Computed values

crystal	space group	case	functional	remark	result	experimental value
rhombohedral Ga2InScO6	No. 146	R3 order with 25% unlike pairs	GGA-PBEsol	-	calculated band gap 2.80 eV	-
AgMnCrF6	P321	-	r²SCAN	-	net magnetic moment 0.89 μB per atom	-
Ruddlesden–Popper Zr2Ba3O7	-	-	GGA-PBE	-	formation energy -3.21 eV per atom	-
rhombohedral Zn2STe	No. 160	-	HSEsol	-	calculated smallest direct gap 1.173 eV	-
orthorhombic Zn2BeSe3	No. 71	-	GGA-PBEsol	doubtful	density of states within about 0.2 eV of the Fermi level 0.215 states/eV per atom	-
orthorhombic V2GeO4F2	No. 62	-	r²SCAN+rVV10	-	largest spin moment on one atom 1.521 μB	-
tetragonal Sc2LuLaO6	No. 121	-	r²SCAN	-	formation energy -3.69 eV per atom	-
orthorhombic ZrTe2	No. 64	-	PBE+D3(BJ)	-	formation energy -0.86 eV per atom	ZrTe2 (P-3m1): formation enthalpy -294.1 kJ/mol (powder, 298.15 K, fluorine combustion calorimetry)
hexagonal InCd2YO5	No. 194	-	PBE0	-	calculated band gap 3.12 eV	-
cubic SnTiSrBaO6	No. 216	on the lattice of BaSrZrSnO6	GGA-PBEsol	-	calculated band gap 2.39 eV	-
Mo2Nb2S5Se3	-	2D sheet	revPBE	-	density of states within about 0.2 eV of the Fermi level 0.522 states/eV per atom	-
Sn2Ge5Si	R3m	-	PW91	-	volume 27.0 Å³ per atom	-
cubic ZrHfCa2O6	No. 225	-	HSEsol	-	calculated smallest direct gap 5.009 eV	-
orthorhombic Nb2TaHfC4	No. 65	at 1.5 GPa	GGA-PBEsol	-	density of states within about 0.2 eV of the Fermi level 0.330 states/eV per atom	-
tetragonal Pd2MnBa	No. 123	-	SevenNet-l3i5 (machine-learned potential)	-	bulk modulus 59 GPa	-
monoclinic ZrHf2CN2	No. 5	C2 order	PET-OMAD-S (machine-learned potential)	-	formation energy -1.70 eV per atom	-
wurtzite BeO	-	-1.6% uniaxial strain along [0001]	GGA-PBEsol	-	energy relative to the unstrained cell 2.607 meV/atom; uniaxial stress, positive in tension -7.215 GPa	-
monoclinic AlGa3In2P6	No. 8	-	GGA-PBEsol	-	lattice constant a 20.49 Å; lattice constant b 3.938 Å; lattice constant c 6.493 Å; density 4.131 g/cm³; mean distance to the nearest neighbour 2.383 Å; β of the conventional cell 90.03 °	-
monoclinic VTaP2	No. 5	-0.5% biaxial strain in the (001) plane	r²SCAN	-	longest distance from Ta to its first shell of neighbours 2.555 Å; strain normal to the (001) plane 0.218 %	-
trigonal CdMgPI	No. 156	+1% biaxial strain in the (0001) plane	PBEsol+D3(BJ)	-	energy relative to the unstrained cell 2.094 meV/atom; mean in-plane stress, positive in tension 1.151 GPa	-
tetragonal HgPbS2	No. 140	-	r²SCAN	-	calculated smallest direct gap 0.463 eV	-
chalcopyrite ZnSiAs2	I-42d	-3% biaxial strain in the (100) plane, other dimensions held	GGA-PBE	-	mean electron effective mass 0.34 electron masses	-
monoclinic Ge3Si3N8	No. 6	+2.4% biaxial strain in the (100) plane	GGA-PBE	-	mean electron effective mass 0.34 electron masses	-
rhombohedral AgIr8La3	No. 160	+1.5% biaxial strain in the (0001) plane, other dimensions held	GGA-PBEsol	-	mean distance to the nearest neighbour 2.791 Å; shortest distance from La to its first shell of neighbours 3.096 Å; longest distance from La to its first shell of neighbours 3.712 Å	-
monoclinic Ga5As4Sb	No. 8	-	MACE-MPA-0 (machine-learned potential)	-	bulk modulus 57 GPa	-
CsCl-type HgMn	No. 221	-3% biaxial strain in the (111) plane	MACE-MPA-0 (machine-learned potential)	-	volume 17.7 Å³ per atom	unstrained HgMn (Pm-3m): volume 18.21 Å³/atom (diffraction)
Si4GeSn3	Cm	+2% uniaxial strain along [100], other dimensions held	PET-MAD-S 1.6 (machine-learned potential)	-	energy relative to the unstrained cell 3.697 meV/atom; uniaxial stress, positive in tension 2.257 GPa	-
trigonal Al4In2N5Sb	No. 156	+2% biaxial strain in the (0001) plane	r²SCAN+rVV10	-	calculated band gap 0.00 eV	-
trigonal GaYN2	No. 156	-	revPBE	doubtful	hole mass (harmonic mean over directions) 1.753 m_e	-
monoclinic Mo3TaS6Se2	No. 6	-	optB86b-vdW	doubtful	density of states within about 0.4 eV of the Fermi level 0.253 states/eV per atom	-
orthorhombic CrB	No. 63	-1% uniaxial strain along [010]	r²SCAN	-	density of states within about 0.2 eV of the Fermi level 0.600 states/eV per atom; mean Fermi velocity 3.633 10⁵ m/s; energy relative to the unstrained cell 1.458 meV/atom; uniaxial stress, positive in tension -5.949 GPa	-
NbTe2	-	2D sheet, on the lattice of VTe2	WC	-	work function 4.59 eV	-